PBEsol run on CuIn2SnO6 (space group P-6m2), +1% biaxial strain in the (0001) plane, other dimensions held finished: electronic density of states near the Fermi level (within about 0.2 eV) = 0.245 states/eV per atom, spin polarization near EF = 63.12 %, highest spin moment of any atom = 0.532 μ_B, E_strain = 2.389 meV/atom, mean in-plane stress σ∥ (positive = tensile) = 3.463 GPa
revTPSS run on rock-salt CdTe (space group Fm-3m) finished: electronic density of states near the Fermi level (within about 0.2 eV) = 0.391 states/eV per atom, mean carrier speed at the Fermi energy = 5.323 10⁵ m/s
r²SCAN run on Zr2InC MAX phase, +2% isotropic strain within the (0001) plane (remark: doubtful: the average over energy may be far from the value at the Fermi level itself, and can even change the other way) finished: electronic density of states near the Fermi level (within about 0.2 eV) = 0.270 states/eV per atom
r²SCAN run on Ni2CoPtAl4 (space group P4/mmm), fixed Ru2CoPtAl4 cell finished: electronic density of states near the Fermi level (within about 0.2 eV) = 0.446 states/eV per atom, spin polarization near EF = -13.10 %, highest spin moment of any atom = 0.865 μ_B
PBE run on hcp Pd (space group P63/mmc) finished: electronic density of states near the Fermi level (within about 0.2 eV) = 2.276 states/eV per atom, mean carrier speed at the Fermi energy = 2.527 10⁵ m/s
r²SCAN run on Si3C (space group R3m) finished: electronic density of states near the Fermi level (within about 0.2 eV) = 0.154 states/eV per atom, mean carrier speed at the Fermi energy = 6.373 10⁵ m/s
MS2 run on PtMoSe4 (space group P3m1) (remark: doubtful) finished: electronic density of states near the Fermi level (within about 0.2 eV) = 0.214 states/eV per atom
PBE run on TiWN2 (space group P3m1) finished: electronic density of states near the Fermi level (within about 0.2 eV) = 0.231 states/eV per atom, mean carrier speed at the Fermi energy = 2.585 10⁵ m/s
WC run on ordered Ta0.25Nb0.75N (space group R-3m) finished: electronic density of states near the Fermi level (within about 0.2 eV) = 0.457 states/eV per atom
r²SCAN run on In2BSb3 (space group P-3m1), -1% isotropic strain within the (11-20) plane finished: electronic density of states near the Fermi level (within about 0.2 eV) = 0.420 states/eV per atom, mean in-plane stress σ∥ (positive = tensile) = -0.920 GPa
PBE run on ordered W0.5Mo0.5C (space group Pmm2), uniaxial [010] strain of +0.8% finished: electronic density of states near the Fermi level (within about 0.2 eV) = 0.191 states/eV per atom, mean carrier speed at the Fermi energy = 4.854 10⁵ m/s
revTPSS run on TaReS2Se2 (space group R3m) finished: electronic density of states near the Fermi level (within about 0.2 eV) = 0.656 states/eV per atom
LDA run on Cu2Sb2Te5 (space group P-3m1) (remark: doubtful) finished: electronic density of states near the Fermi level (within about 0.2 eV) = 0.625 states/eV per atom
LDA run on IrCo2Al (space group P4/mmm) finished: electronic density of states near the Fermi level (within about 0.2 eV) = 1.306 states/eV per atom, mean carrier speed at the Fermi energy = 2.422 10⁵ m/s, spin polarization near EF = 1.80 %, highest spin moment of any atom = 0.151 μ_B
PBEsol run on CoAgCu (space group Imm2), under 1.5 GPa pressure (remark: doubtful: the average over energy may be far from the value at the Fermi level itself, and can even change the other way) finished: electronic density of states near the Fermi level (within about 0.2 eV) = 1.372 states/eV per atom
PBE run on Fe4Co3Ni (space group I4/mmm) finished: electronic density of states near the Fermi level (within about 0.2 eV) = 1.047 states/eV per atom, spin polarization near EF = -69.93 %, Voigt–Reuss–Hill shear modulus = 65.14 GPa, aggregate Young's modulus Y (VRH) = 175.2 GPa, c11 = 323.6 GPa, c12 = 70.98 GPa
PBE run on rock-salt CrN (space group Fm-3m) (remark: not the ground state) finished: electronic density of states near the Fermi level (within about 0.2 eV) = 1.188 states/eV per atom, mean carrier speed at the Fermi energy = 2.239 10⁵ m/s, spin polarization near EF = 70.11 %, highest spin moment of any atom = 2.158 μ_B; vs observed: ordered moment 2.4 μB (for Cr, in the orthorhombic phase below the Néel point, by neutron diffraction)
LDA (VWN) run on AlP (space group P-6m2), under 2 GPa pressure finished: electronic density of states near the Fermi level (within about 0.2 eV) = 0.328 states/eV per atom, mean carrier speed at the Fermi energy = 11.09 10⁵ m/s
PBE run on CeRu2Si2 (space group I4/mmm), -1.5% isotropic strain within the (001) plane finished: electronic density of states near the Fermi level (within about 0.2 eV) = 1.081 states/eV per atom, E_strain = 7.487 meV/atom, mean in-plane stress σ∥ (positive = tensile) = -4.333 GPa
PBE+SOC run on ZrC (space group Fm-3m), fixed TiC cell finished: electronic density of states near the Fermi level (within about 0.2 eV) = 0.125 states/eV per atom
r²SCAN run on HfZrV2Si4 (space group Pmm2) finished: electronic density of states near the Fermi level (within about 0.2 eV) = 0.433 states/eV per atom
SCAN run on CaPd2Ge2 (space group I4/mmm), +3% (001) biaxial strain, out-of-plane dimension fixed finished: electronic density of states near the Fermi level (within about 0.2 eV) = 0.499 states/eV per atom
optB88-vdW run on CrTiNbN3 (space group P3m1), -1% isotropic strain within the (0001) plane finished: electronic density of states near the Fermi level (within about 0.2 eV) = 0.389 states/eV per atom, spin polarization near EF = -11.15 %, highest spin moment of any atom = 2.182 μ_B
LDA run on ordered TiSi0.5Ge0.5 (space group Pmmm), +3% (001) biaxial strain, out-of-plane dimension fixed finished: electronic density of states near the Fermi level (within about 0.2 eV) = 0.585 states/eV per atom, mean in-plane stress σ∥ (positive = tensile) = 9.310 GPa
revPBE run on Ga3N2As (space group I-4m2) finished: electronic density of states near the Fermi level (within about 0.2 eV) = 0.097 states/eV per atom
PBE run on AuInSn3 (space group Cc), +1% isotropic strain within the (100) plane finished: electronic density of states near the Fermi level (within about 0.2 eV) = 0.449 states/eV per atom, mean in-plane stress σ∥ (positive = tensile) = 0.454 GPa
vdW-DF-C09 run on HgGe4S5 (space group I4/mmm) finished: electronic density of states near the Fermi level (within about 0.2 eV) = 0.127 states/eV per atom
LDA run on YPb2Ge2 (space group P-3m1) finished: electronic density of states near the Fermi level (within about 0.2 eV) = 0.308 states/eV per atom
PBE run on Mn2AlAs (space group P21) finished: electronic density of states near the Fermi level (within about 0.2 eV) = 0.573 states/eV per atom, spin polarization near EF = -25.61 %, highest spin moment of any atom = 2.146 μ_B
revPBE run on CuZr (space group Pm-3m), uniaxial ε_[110] = +1%, ε⊥ = 0 finished: electronic density of states near the Fermi level (within about 0.2 eV) = 1.413 states/eV per atom, mean carrier speed at the Fermi energy = 2.904 10⁵ m/s
revPBE run on VCo3N (space group Pm-3m) finished: electronic density of states near the Fermi level (within about 0.2 eV) = 1.019 states/eV per atom, spin polarization near EF = 35.85 %, highest spin moment of any atom = 1.387 μ_B
PBEsol run on Li2ZrMoO4 (space group P-6m2) finished: electronic density of states near the Fermi level (within about 0.2 eV) = 0.653 states/eV per atom